Calculations on InMg₂BiO₆ (No. 146) with a calculation of effective masses (r²SCAN on HSE06's structure, without spin-orbit coupling) yield an average hole effective mass of 3.68 m0, a m*_DOS,e of 0.35 m0, a minimum directional electron effective mass of 0.36 m0, an electron effective mass in the heaviest direction of 0.36 m0, an energy separation to the next conduction band at the CBM of 4.21 eV and a hole density-of-states effective mass of 13.52 m0. With r²SCAN, averaged at 300 K, we obtain for NbLi₂S₃ (No. 2) an average hole effective mass of 2.25 m0. Calculations on indium sulphide (No. 160) with r²SCAN, averaged at 300 K yield an average hole effective mass of 1.64 m0. With r²SCAN, averaged at 300 K, we obtain for cubic cadmium(II) sulfide (No. 216) an average hole effective mass of 0.88 m0. As measured, CdS (P63mc) has a hole mass of 0.8 m_e (density-of-states). Calculations on AgNO₃·H₂O (No. 5) with r²SCAN+rVV10, averaged at 300 K yield an average hole effective mass of 4.67 m0. Calculations on thallium(I) selenite (No. 147) with r²SCAN+rVV10, averaged at 300 K yield an average hole effective mass of 0.72 m0. Calculations on GaCdPS (No. 31) with a calculation of effective masses (r²SCAN on HSE06's structure, without spin-orbit coupling) yield an average hole effective mass of 0.42 m0, a m*_DOS,e of 0.14 m0, a minimum directional electron effective mass of 0.14 m0, an electron effective mass in the heaviest direction of 0.15 m0, an energy separation to the next conduction band at the CBM of 0.83 eV and a hole density-of-states effective mass of 0.80 m0. Calculations on Ta₃Pb₂TlO₁₀ (No. 63) with r²SCAN, averaged at 300 K yield an average hole effective mass of 0.90 m0. Calculations on copper zinc silicon selenide (No. 82) with r²SCAN, averaged at 300 K yield an average hole effective mass of 0.89 m0. With a calculation of effective masses (r²SCAN on HSE06+D3's structure, without spin-orbit coupling), we obtain for CdGeSb₂Br₄ (No. 156) an average hole effective mass of 0.38 m0, a m*_DOS,e of 0.33 m0, a minimum directional electron effective mass of 0.28 m0, an electron effective mass in the heaviest direction of 0.61 m0, an energy separation to the next conduction band at the CBM of 0.86 eV and a hole density-of-states effective mass of 1.16 m0. With r²SCAN+rVV10, averaged at 300 K, we obtain for Rb2NaTlI6 (Fm-3m) an average hole effective mass of 1.33 m0. Calculations on Ge₂OHBr (No. 8) with r²SCAN+rVV10, averaged at 300 K yield an average hole effective mass of 0.18 m0. With r²SCAN, averaged at 300 K, we obtain for AlGeTe (R-3m) an average hole effective mass of 0.31 m0. With r²SCAN, averaged at 300 K, we obtain for V₂Cu₃Li₃Se₈ (No. 160) an average hole effective mass of 1.455 m0. With r²SCAN, averaged at 300 K, we obtain for In₃TlBr₄ (No. 38) an average hole effective mass of 0.37 m0. Calculations on BiCaNa (No. 62) with a calculation of effective masses (r²SCAN on HSE06+D3's structure, without spin-orbit coupling) yield an average hole effective mass of 0.43 m0, a m*_DOS,e of 0.16 m0, a minimum directional electron effective mass of 0.13 m0, an electron effective mass in the heaviest direction of 0.22 m0, an energy separation to the next conduction band at the CBM of 0.25 eV and a hole density-of-states effective mass of 0.61 m0. With r²SCAN+rVV10, averaged at 300 K, we obtain for SrTl₄Se₃ (No. 140) an average hole effective mass of 0.21 m0. Calculations on Zr₂Cd₅S₄Cl₁₀ (No. 164) with a calculation of effective masses (r²SCAN on HSE06+D3's structure, without spin-orbit coupling) yield an average hole effective mass of 3.13 m0, a m*_DOS,e of 2.26 m0, a minimum directional electron effective mass of 0.65 m0, an energy separation to the next conduction band at the CBM of 0.04 eV, a hole density-of-states effective mass of 4.78 m0 and a hole effective mass in the lightest direction of 2.09 m0. With r²SCAN+rVV10, averaged at 300 K, we obtain for Ge₃As₂Te₆ (No. 166) an average hole effective mass of 0.20 m0. With a calculation of effective masses (r²SCAN on HSE06's structure, without spin-orbit coupling), we obtain for AgThAsO (No. 129) an average hole effective mass of 0.23 m0, a m*_DOS,e of 0.29 m0, a minimum directional electron effective mass of 0.16 m0, an electron effective mass in the heaviest direction of 1.10 m0, an energy separation to the next conduction band at the CBM of 0.81 eV and a hole density-of-states effective mass of 0.50 m0. Calculations on Li₅SbO₅ (No. 12) with a calculation of effective masses (r²SCAN on HSE06's structure, without spin-orbit coupling) yield an average hole effective mass of 2.07 m0, a m*_DOS,e of 0.56 m0, a minimum directional electron effective mass of 0.50 m0, an electron effective mass in the heaviest direction of 0.71 m0, an energy separation to the next conduction band at the CBM of 2.18 eV and a hole density-of-states effective mass of 4.64 m0. Calculations on Mg2Si (Fm-3m) with a calculation of effective masses (r²SCAN on HSE06's structure, without spin-orbit coupling) yield an average hole effective mass of 0.38 m0, a m*_DOS,e of 0.61 m0, a minimum directional electron effective mass of 0.29 m0, an electron effective mass in the heaviest direction of 0.29 m0, an energy separation to the next conduction band at the CBM of 0.33 eV and a hole density-of-states effective mass of 1.89 m0. In experiments on it, the hole mass is 0.9 m_e (quoted in a review) and the electron mass is 0.46 m_e (density-of-states). With r²SCAN, averaged at 300 K, we obtain for SnZnYH (No. 156) an average hole effective mass of 0.14 m0. Calculations on ThTaN3 (Pm-3m) with r²SCAN+rVV10, averaged at 300 K yield an average hole effective mass of 0.30 m0. Calculations on Al₃BC₃ (No. 194) with r²SCAN+rVV10, averaged at 300 K yield an average hole effective mass of 1.32 m0. Calculations on double perovskite barium yttrium tantalate (No. 225) with a calculation of effective masses (r²SCAN on HSE06's structure, without spin-orbit coupling) yield an average hole effective mass of 2.21 m0, a m*_DOS,e of 2.45 m0, a minimum directional electron effective mass of 0.66 m0, an electron effective mass in the heaviest direction of 0.66 m0, an energy separation to the next conduction band at the CBM of 0.00 eV and a hole density-of-states effective mass of 7.20 m0. With r²SCAN+rVV10, averaged at 300 K, we obtain for IrSeBr (No. 216) an average hole effective mass of 1.489 m0. With r²SCAN+rVV10, averaged at 300 K, we obtain for AlGaOs (No. 129) an average hole effective mass of 0.21 m0. Calculations on Cd₇Te₆Br₂ (No. 115) with r²SCAN+rVV10, averaged at 300 K yield an average hole effective mass of 0.75 m0. Calculations on ScSeBr (No. 59) with a calculation of effective masses (r²SCAN on HSE06+D3's structure, without spin-orbit coupling) yield an average hole effective mass of 0.57 m0, a m*_DOS,e of 2.34 m0, a minimum directional electron effective mass of 0.94 m0, an electron effective mass in the heaviest direction of 1.75 m0, an energy separation to the next conduction band at the CBM of 0.00 eV and a hole density-of-states effective mass of 1.22 m0. With r²SCAN, averaged at 300 K, we obtain for BiGeAsO₆ (No. 149) an average hole effective mass of 0.62 m0. Calculations on indium oxide iodide (No. 59) with a calculation of effective masses (r²SCAN on HSE06+D3's structure, without spin-orbit coupling) yield an average hole effective mass of 0.93 m0, a m*_DOS,e of 0.23 m0, a minimum directional electron effective mass of 0.21 m0, an electron effective mass in the heaviest direction of 0.29 m0, an energy separation to the next conduction band at the CBM of 2.21 eV and a hole density-of-states effective mass of 3.38 m0.